Computed values

IrFe2Co2Ni in P21, 2/2 superlattice | DFT (LDA) | net magnetic moment μ: 1.18 μ_B/atom
UCuP2 in P4/nmm | DFT-PBEsol | net magnetic moment μ: 0.50 μ_B/atom [measured: UCuP2 (I4/mmm): saturation moment per atom 0.245 μB (single crystal, magnetisation)]
rutile CuF2 in P42/mnm | DFT-r2SCAN | net magnetic moment μ: 0.33 μ_B/atom
Mn2CoNi in Cmmm | r²SCAN-L | net magnetic moment μ: 0.80 μ_B/atom
Mn5Fe in Cmmm | DFT-r2SCAN (remark: doubtful: the run may have ended in a false, metastable or unconverged electronic or spin state) | net magnetic moment μ: 1.30 μ_B/atom
FeRuNi2Au4 in P4mm, 1 + 1 superlattice | v2-sregTM | net magnetic moment μ: 0.49 μ_B/atom
MgCoNiIn in F-43m | HISS | net magnetic moment μ: 0.41 μ_B/atom
Ba2Mg4CoPt in Amm2, 1/1 superlattice | optB86b-vdW | net magnetic moment μ: 0.00 μ_B/atom
Fe2Co4AlGa in P4/nmm, 2/2 superlattice | PBEsol+SOC | net magnetic moment μ: 1.24 μ_B/atom
MoCoNi3 in Cm | DFT-r2SCAN | net magnetic moment μ: 0.44 μ_B/atom
Fe3Co2Ir2Cu in P4mm, 1/1 superlattice | DFT-PBEsol | net magnetic moment μ: 1.59 μ_B/atom
Ti10VCr in P-62m, 1/1 superlattice | DFT-r2SCAN | net magnetic moment μ: 0.26 μ_B/atom